Compound & Space group & System & Method & Result & measured \\
\hline
monoclinic WMo$_2$N & C2/m & - & r2SCAN & formation energy -0.22 eV per atom & - \\
Sr2FeRuO6 & P21/c & - & r2SCAN+U & largest atomic moment 3.92 μB; magnetisation 0.00 T; lead of parallel spins over the best other order -66 meV per magnetic atom & - \\
cubic nickel rhodite & - & - & HSE06 & calculated band gap 2.47 eV & - \\
Ta2V6Fe4Ru12ZnGe7 & F-43m & double counting: fixed, bands: r2scan, kelvin: 600 & r2SCAN+DMFT at 600 K with a fixed double counting, paramagnetic & paramagnet's gap by DMFT 0.0 eV; paramagnet's largest lasting local moment along one axis by DMFT 1.09 μB; largest instantaneous local moment along one axis by DMFT 1.89 μB & - \\
cubic tungsten mononitride (WN) & Pm-3m & - & r2SCAN & bulk modulus 374 GPa & WN (P-6m2): bulk modulus 383 GPa \\
orthorhombic K$_2$NiAs$_2$ & Cmcm & - & r2SCAN & formation energy -0.54 eV per atom & - \\
antiferroelectric potassium cyanide & - & - & diffusion Monte Carlo on cohesion (with LDA's fixed nodes, against r2SCAN) & correction by diffusion Monte Carlo to the cohesive energy 0.06 eV per atom & - \\
orthorhombic Ag$_2$HfGeO$_5$ & Pna2$_1$ & - & r2SCAN & density 7.60 g/cm³; energy above competing phases 42 meV/atom; cohesive energy 5.25 eV/atom & - \\
orthorhombic TaMnAl & Cmcm & - & r2SCAN & density 9.71 g/cm³; energy above competing phases -35 meV/atom; cohesive energy 5.23 eV/atom; states at Fermi level 0.33 per eV per atom & - \\
PtSiO4 & I41md & - & HSE06 & formation energy -1.57 eV per atom & - \\
rhombohedral MgTi$_3$O$_6$ & R-3 & - & r2SCAN & largest atomic moment 0.57 μB; magnetisation 0.00 T; lead of parallel spins over the best other order -9 meV per magnetic atom & - \\
cubic beryllium arsenide (Be$_3$As$_2$) & Ia-3 & - & HSE06 & calculated band gap 1.26 eV & - \\
(101) monoclinic NaSb surface & P2$_1$/c & - & r2SCAN+rVV10 & surface energy 0.32 J/m² & - \\
orthorhombic SrReO$_3$ & Pnma & - & r2SCAN & shear modulus 75 GPa; Young's modulus 200 GPa & - \\
CoScVS4 & Cm & - & r2SCAN+rVV10 & volume 17.3 Å³ per atom & - \\
tetragonal Mn$_9$Ir$_4$Pd$_7$ & P4/m & - & r2SCAN & density 11.63 g/cm³; energy above competing phases 60 meV/atom; cohesive energy 4.75 eV/atom; states at Fermi level 0.61 per eV per atom & - \\